Computed values

compound; space group; system; method; remark; result; experimental value
Li2HfO3; C2/c; vacant O site, 8f lattice site located at 0.23, 0.42, 0.51; r2SCAN with HSE06 band edges; -; (1-/2-) level's depth below the conduction band minimum 0.21 eV; -
MgHfIr2; P4/mmm; 193Ir Mössbauer spectrum; DFT (r2SCAN); -; "iridium quadrupole splitting Δ 2.10 mm/s; EFG tensor eigenvalue Vzz for Ir 13.2 ×10²¹ V/m²; ηQ(Ir) 0.41"; -
Pd5AuBi; P4/mmm; 197Au Mössbauer spectrum; DFT (r2SCAN); -; "gold quadrupole splitting Δ 0.04 mm/s; EFG tensor eigenvalue Vzz for Au 0.39 ×10²¹ V/m²; ηQ(Au) 0.00"; -
Sc2PtIn8; P4/mmm; -; DFT (r2SCAN); -; "EFG tensor eigenvalue Vzz for Pt 5.26 ×10²¹ V/m²; ηQ(Pt) 0.00"; -
bilayer with Bi2Te2S on top of Cu2WS4; -; -; HSE06 with a spin-orbit shift; -; "calculated band gap of the bottom layer 2.485 eV; calculated band gap of the top layer 0.576 eV"; -
hexagonal LaBr3; P63/m; r2SCAN+rVV10 optimized structure; G₀W₀@HSE06; -; calculated band gap Eg 5.87 eV; band gap 5.9 eV
Fe2PdPt9; P4/mmm; -; r2SCAN+SOC; -; "magnetic anisotropy constant K -1.04 MJ/m³; magnetic anisotropy ΔE -0.58 meV per magnetic atom"; -
Sc6AtO12; R-3; -; DFT (r2SCAN); -; calculated band gap Eg 0.56 eV; -
CaFe2Ge3; Cmcm; -; r2SCAN+SOC; -; "orbital magnetic moment of iron with spins along the a axis 0.059 μ_B; local orbital moment on Fe for spin quantisation along the c axis 0.061 μ_B"; -
WFe14Al; P4/mmm; -; DFT (r2SCAN); -; Pugh ratio (K/G) 2.94; -
CrAu4; I4/m; -; r2SCAN+SOC; -; "local orbital moment on Cr for spin quantisation along the c axis -0.025 μ_B; orbital magnetic moment of chromium with spins along the a axis -0.021 μ_B"; -
Na4Rh3VS8; R-3m; -; r2SCAN+SOC; -; "orbital magnetic moment of rhodium with spins along [0.14 0.27 1] 0.002 μ_B; orbital magnetic moment of vanadium with spins along [0.14 0.27 1] -0.021 μ_B"; -
Cu2MnGaSe4; I-4; -; r2SCAN+SOC; -; "local orbital moment on Mn for spin quantisation along the c axis 0.015 μ_B; orbital magnetic moment of manganese with spins along the a axis 0.018 μ_B; orbital magnetic moment of selenium with spins along the a axis 0.006 μ_B"; -
La2PdO4; Cmce; -; r2SCAN shifted to the HSE06 gap; -; optical absorption coefficient for vertical transitions at a wavelength of 589 nm 48 per μm; -
Cs2HfF6; P-3m1; Al on Hf's site, in the growth that favours it most; r2SCAN with HSE06 band edges; further charges may be stable; "defect formation energy at the valence band maximum (q = 0) 0.03 eV; defect formation energy at the valence band maximum (q = -1) 3.89 eV"; -
C8H10CdK2N2; C2/c; electrons; r2SCAN+SOC; -; Seebeck coefficient at 600 K and a carrier concentration of 1e+21 cm⁻³ -150 μV/K; -
DyHg3; P63/mmc; -; DFT (r2SCAN); -; hyperbolic window width 0.00 eV; -
ThOs2; Fd-3m; 189Os Mössbauer spectrum; DFT (r2SCAN); -; "e²qQ for Os -19.05 mm/s; EFG tensor eigenvalue Vzz for Os -26.7 ×10²¹ V/m²; ηQ(Os) 0.00"; -
t-ZrO2(001) with a tetragonal BaTiO3(100) overlayer; -; -; r2SCAN+rVV10; -; interfacial dipole -0.49 eV; -
Sc5Si3/F-terminated diamond(111) contact; -; -; r2SCAN with HSE06 band edges; this method failed its lab check; n-type SBH 0.52 eV; -
AgCuIn2S4; I-42m; Mn substitutional on Cu, growth conditions giving the lowest defect formation energy; r2SCAN with HSE06 band edges; further charges may be stable; midgap formation energy 0.07 eV; -
Pbcn W2C(010) on Pnma YAlO3(110); -; -; r2SCAN+rVV10; this method failed a lab check: work of separation; work per unit area to separate the interface into two free surfaces 2.30 J m-2; -
NaLi3Si6; Pnma; -; HSE06+SOC; -; Seebeck coefficient S of the undoped material at 900 K 32 μV/K; -
BaAu2As2; C2/m; -; DFT (r2SCAN); -; "EFG tensor eigenvalue Vzz for Au -7.84 ×10²¹ V/m²; ηQ(Au) 0.39"; -
TcCl3; R-3m; -; hybrid DFT (HSE06); -; calculated monolayer band gap 2.00 eV; -
Na4Er3BiS8; R-3m; -; hybrid DFT (HSE06); 4f levels left out; calculated fundamental gap including spin–orbit effects 2.93 eV; -
Co4Pt; Imma; -; DFT (r2SCAN); -; "EFG tensor eigenvalue Vzz for Pt 4.65 ×10²¹ V/m²; ηQ(Pt) 0.50"; -
BiIr2O6; P-31m; 193Ir Mössbauer spectrum; DFT (r2SCAN); -; "iridium quadrupole splitting Δ 1.03 mm/s; EFG tensor eigenvalue Vzz for Ir 6.69 ×10²¹ V/m²; ηQ(Ir) 0.00"; -
MnFePd4; Cmmm; -; r2SCAN+SOC; -; "local orbital moment on Mn for spin quantisation along the c axis 0.015 μ_B; local orbital moment on Fe for spin quantisation along the c axis 0.058 μ_B; orbital magnetic moment of manganese with spins along the a axis 0.014 μ_B; orbital magnetic moment of iron with spins along the a axis 0.054 μ_B"; -
K2Hg2TeO6; C2/m; -; DFT (r2SCAN); -; "magnitude of CQ(Hg) 285 MHz; highest Hg NQR frequency 146 MHz"; -
La2Au4ZnGe3; P-4m2; -; DFT (r2SCAN); -; EFG tensor eigenvalue Vzz for La 4.66 ×10²¹ V/m²; -
Fe2RhPd; P4/mmm; -; r2SCAN+SOC; -; "local orbital moment on Fe for spin quantisation along the c axis 0.059 μ_B; local orbital moment on Rh for spin quantisation along the c axis 0.067 μ_B; local orbital moment on Pd for spin quantisation along the c axis 0.038 μ_B; orbital magnetic moment of iron with spins along the a axis 0.064 μ_B; orbital magnetic moment of rhodium with spins along the a axis 0.063 μ_B; orbital magnetic moment of palladium with spins along the a axis 0.037 μ_B"; -